Task: estimate the vdW-DF-cx result for MoI<sub>2</sub> (Cmce).
Answer: net spin moment 0.00 μB per atom

Q: What does HSE06+D3 give for full-Heusler Ni<sub>2</sub>VSn (remark: in its own antiferromagnetic order)?
A: The net spin moment is 0.00 μB per atom.

Task: estimate the DFT-PBE result for rutile-type MnF<sub>2</sub> (remark: in its own antiferromagnetic order).
Answer: net spin moment 0.00 μB per atom

Q: What does RPBE give for fluorite-type LaH<sub>2</sub> (Fm-3m)?
A: The net spin moment is 0.00 μB per atom.

In the lab, NbCo3 (C15, Fd-3m) shows a saturation moment per atom of 0.128 μB.
Q: What does revPBE give for NbCo<sub>3</sub> (P6<sub>3</sub>mc)?
A: The net spin moment is 0.67 μB per atom.

As measured, Mn3O4 (I41/amd) has a saturation moment per atom of 0.267 μB (in a field of 10 kOe).
Task: estimate the HSEsol result for tetragonal spinel Mn<sub>3</sub>O<sub>4</sub> (remark: in its own antiferromagnetic order).
Answer: net spin moment 0.00 μB per atom

Measurements on YMnO3 (hexagonal, P63cm) find a saturation moment per atom of 0.04 μB (in a saturating field, average per Mn over oxygen-deficient strained film on Al2O3 with coexisting ferromagnetic and antiferromagnetic regions, SQUID magnetometry).
Task: estimate the r2SCAN+U result for YMnO<sub>3</sub> (P6<sub>3</sub>cm).
Answer: net spin moment 0.27 μB per atom

In the lab, MnSi (P213) shows a saturation moment per atom of 0.2 μB (cubic B20, single crystal, SQUID magnetometry).
Task: estimate the PBE+D3 result for B20 MnSi (P2<sub>1</sub>3).
Answer: net spin moment 0.47 μB per atom